Computed values

- Hf1 Ni1 in P31m: r²SCAN calculated electronic band gap 0.0 eV
- Al2 As2 Ga3 In1 Sb4 in P1, +2% uniaxial strain along [010]: HSE12 calculated electronic band gap 1.1 eV
- delafossite YCuO2 in R-3m, +1% biaxial strain in the (0001) plane: OFR2 calculated electronic band gap 2.7 eV; vs observed: unstrained YCuO2 (phase not stated): optical gap 3.5 eV
- C23H11F5O2S2 in P-1, at 1 GPa: LDA calculated electronic band gap 1.5 eV
- Mn1 Sb1 Ti1 in P4/nmm: HSE calculated electronic band gap 0.0 eV
- C4H5BrN2O in P-1, at 1 GPa: HSE12+SOC calculated electronic band gap 5.3 eV
- Ag2 Bi1 O4 Sb1 in C2: r²SCAN calculated electronic band gap 1.3 eV
- Pb2AlNbO6 in Fm-3m: DSH calculated electronic band gap 4.5 eV
- Au1 Pd1 Sn6 in R-3: HSE calculated electronic band gap 0.0 eV
- Mn2 S3 in R-3c, -1.5% biaxial strain in the (0001) plane: HSE calculated electronic band gap 0.0 eV
- PdCoIn4 in P4/mmm: HSE calculated electronic band gap 0.0 eV
- Al3 Ru1 in P6_3/mmc, +1% biaxial strain in the (11-20) plane: vdW-DF3-opt2 calculated electronic band gap 0.0 eV
- La1 O1 S1 in Cmce: HSE calculated electronic band gap 2.6 eV; vs observed: optical gap 2.56 eV (the onset of absorption within the sulphur pairs, at an unstated temperature, by diffuse reflectance, on a powder)
- Rb2 S4 Sn2 Sr1 in C2/m: HSE calculated electronic band gap 1.4 eV
- thiourea (CH4N2S) phase VI in Pnma, at 2 GPa: DD-r2SCANH calculated electronic band gap 5.5 eV
- B1 In1 Nb1 Ta1 in P-3m1, on the lattice of TaNbInC: MGGAC calculated electronic band gap 0.0 eV
- As4 N3 O6 Rb1 in P6/mmm: SOGGA calculated electronic band gap 2.8 eV
- Co8 Ti1 W3 in P3m1: r²SCAN calculated electronic band gap 0.0 eV
- SbNS2F6 in C2/m, at 2 GPa: B3LYP calculated electronic band gap 3.8 eV
- Ag2 Se2 Si1 Te2 Zn1 in C2, -1% uniaxial strain along [100]: MS0 calculated electronic band gap 0.7 eV
- C14H16N2Se6 in P-1, at 4 GPa: HISS calculated electronic band gap 1.5 eV
- O4 Sn2 Ti1 in P4_2/mbc, -3% uniaxial strain along [110]: DD-RSH-CAM calculated electronic band gap 2.1 eV; vs observed: unstrained O4 Sn2 Ti1 (P42/mbc): band gap 1.5 eV (powder, surface photovoltage spectroscopy)
- Bi2 Co1 Cu4 Ni5 in Cm: HISS calculated electronic band gap 0.0 eV
- C1 P1 Sc3 in Cmcm: HSE calculated electronic band gap 0.0 eV